{"formula": "TiPdGe", "sg": "F-43m", "case": "+0.75% biaxial strain in the (110) plane", "xc": "LDA", "energy relative to the unstrained cell [meV/atom]": 1.280, "mean in-plane stress, positive in tension [GPa]": 1.929}
{"formula": "orthorhombic lanthanum scandate", "sg": "No. 62", "case": "-0.8% equibiaxial strain in (001)", "xc": "r²SCAN+SOC", "calculated band gap [eV]": 4.5, "measured": "unstrained LaScO3 (Pnma): band gap 6.0 eV (onset of optical conductivity)"}
{"formula": "TaNb₂TiC₄", "sg": "No. 47", "xc": "PBEsol+DMFT", "largest lasting moment of a d shell in the paramagnet [μB]": 0.072, "largest instantaneous moment of a d shell [μB]": 1.648, "mass enhancement of the quasiparticles": 1.050}
{"formula": "ZnIn₂Se₄ (zinc indium selenide)", "sg": "No. 111", "case": "+2% biaxial (001) strain at constant perpendicular cell length", "xc": "HISS", "lowest optical phonon at the zone centre (negative if imaginary) [cm⁻¹]": 61.95}
{"formula": "Au₂SbTe", "sg": "No. 187", "xc": "MACE-MPA-0 (machine-learned potential)", "shear modulus (Hill average) [GPa]": 11.95, "Young's modulus (Hill average) [GPa]": 34.31, "elastic constant C11 [GPa]": 104.1, "elastic constant C12 [GPa]": 82.77, "elastic constant C13 [GPa]": 80.46, "elastic constant C33 [GPa]": 102.7}
{"formula": "Ta3Mo4", "sg": "R-3m", "xc": "PBEsol", "elastic constant C33 [GPa]": 352.9, "elastic constant C44 [GPa]": 126.7, "Poisson's ratio (Hill average)": 0.313, "longitudinal speed of sound in a polycrystal [km/s]": 5.394, "transverse speed of sound in a polycrystal [km/s]": 2.813, "elastic Debye temperature [K]": 370.3}
{"formula": "HgNa₂BrCl₃", "sg": "No. 38", "xc": "r2SCAN", "remark": "doubtful", "hole mass (harmonic mean over directions) [m_e]": 1.412}
{"formula": "HfS (hafnium monosulfide)", "sg": "No. 109", "xc": "M06-SX", "calculated smallest direct gap [eV]": 0.585}
{"formula": "In₄P₃Sb", "sg": "No. 160", "xc": "optPBE-vdW", "volume [Å³/atom]": 29}
{"formula": "Cd₃MgSeTe₃", "sg": "No. 156", "xc": "PET-OMAD-S+D3(BJ) (machine-learned potential)", "shear modulus (Hill average) [GPa]": 11.37, "Young's modulus (Hill average) [GPa]": 31.47, "elastic constant C11 [GPa]": 60.95, "elastic constant C12 [GPa]": 40.38, "elastic constant C13 [GPa]": 32.82, "elastic constant C33 [GPa]": 72.79}
{"formula": "MgCdSe2", "sg": "P-4m2", "xc": "r2SCAN", "volume [Å³/atom]": 27}
{"formula": "Mg2ZnC3N6", "sg": "C2/m", "case": "at 8 GPa", "xc": "PBEsol", "lowest optical phonon at the zone centre (negative if imaginary) [cm⁻¹]": 147.3, "mean electronic relative permittivity": 4.061, "long-wavelength refractive index (mean over directions)": 2.015}
{"formula": "MoYN₃", "sg": "No. 40", "case": "+1.5% equibiaxial strain in (010)", "xc": "PBEsol", "lowest optical phonon at the zone centre (negative if imaginary) [cm⁻¹]": 57.18}
{"formula": "AlMo4", "sg": "I4/m", "xc": "PET-MAD-S 1.6 (machine-learned potential)", "shear modulus (Hill average) [GPa]": 101.1, "Young's modulus (Hill average) [GPa]": 257.8, "elastic constant C11 [GPa]": 330.2, "elastic constant C12 [GPa]": 113.3, "elastic constant C13 [GPa]": 122.3, "elastic constant C33 [GPa]": 340.9}
{"formula": "CrY₂N", "sg": "No. 12", "xc": "PBEsol", "volume [Å³/atom]": 19}
{"formula": "GaBP₂", "sg": "No. 160", "case": "uniaxial strain ∥ [11̄00]: +1.5%", "xc": "rev-vdW-DF2", "energy relative to the unstrained cell [meV/atom]": 2.009, "uniaxial stress, positive in tension [GPa]": 2.668}
{"formula": "CoCuSn2", "sg": "P-3m1", "xc": "PET-OMat-S (machine-learned potential)", "energy of formation [eV/atom]": 0.0}
{"formula": "HgCdBeS₃", "sg": "No. 8", "xc": "r2SCAN", "remark": "without LO-TO splitting", "top optical phonon [cm-1]": 538}
{"formula": "Mg4ZnS5", "sg": "R3m", "xc": "HSE06", "lowest optical phonon at the zone centre (negative if imaginary) [cm⁻¹]": 47.75}
{"formula": "Ta4NiPd5", "sg": "Cmmm", "xc": "PET-OMat-S (machine-learned potential)", "lowest optical phonon at the zone centre (negative if imaginary) [cm⁻¹]": 72.82}
{"formula": "CdPbBr₂I₂", "sg": "No. 12", "case": "shear strain of +3.38% between the [010] and [001] directions", "xc": "G0W0+BSE", "binding energy of the lowest direct exciton [eV]": 0.694, "refractive index at 589 nm with excitons": 2.275}
{"formula": "Ir4Cu3", "sg": "R3", "case": "at 20 GPa", "xc": "HSE12", "volume [Å³/atom]": 12}
{"formula": "Mg₄CsPAs₂", "sg": "No. 123", "case": "+2% equibiaxial strain in (100)", "xc": "LDA", "remark": "without LO-TO splitting", "top optical phonon [cm-1]": 318}
{"formula": "TaIrRhIn", "sg": "I-4m2", "xc": "PBEsol", "bulk modulus [GPa]": 242}